When tetragonal YCu4Al8 (No. 139) is calculated with PBEsol, at 300 K with vibrations, the V(300 K) from PBEsol including phonons is 15.12 Å^3/atom. When Ni4AlB4 (Immm) is calculated with PBEsol, at 300 K with vibrations, the V(300 K) from PBEsol including phonons is 8.66 Å^3/atom. We ran PBEsol, at 300 K with vibrations on PrRhTl4Pb (P4/mmm) and found that its V(300 K) from PBEsol including phonons is 25.55 Å^3/atom. When cubic ScZr (No. 227) is calculated with PBEsol, at 300 K with vibrations, the V(300 K) from PBEsol including phonons is 22.72 Å^3/atom. We ran PBEsol, at 300 K with vibrations on hexagonal Yb2Sn (No. 194) and found that its V(300 K) from PBEsol including phonons is 27.33 Å^3/atom. As measured, it has a volume of 29.41 Å³/atom (diffraction). When cubic Sc4Ru7Ge6 (No. 229) is calculated with PBEsol, at 300 K with vibrations, the V(300 K) from PBEsol including phonons is 15.54 Å^3/atom. When Ho2O2(CN2) (P-3m1) is calculated with PBEsol, at 300 K with vibrations, the V(300 K) from PBEsol including phonons is 13.58 Å^3/atom. We ran PBEsol, at 300 K with vibrations on orthorhombic Ba2Pd3Ge5 (No. 72) and found that its V(300 K) from PBEsol including phonons is 20.84 Å^3/atom. We ran PBEsol, at 300 K with vibrations on tetragonal Fe4ZnB4 (No. 115) and found that its V(300 K) from PBEsol including phonons is 8.48 Å^3/atom. We ran PBEsol, at 300 K with vibrations on orthorhombic HfTi2O (No. 65) and found that its V(300 K) from PBEsol including phonons is 14.30 Å^3/atom. We ran PBEsol, at 300 K with vibrations on cubic NbMo3 (No. 225) and found that its V(300 K) from PBEsol including phonons is 15.87 Å^3/atom. We ran PBEsol, at 300 K with vibrations on NbNi5Ga4 (P-3m1) and found that its V(300 K) from PBEsol including phonons is 12.58 Å^3/atom.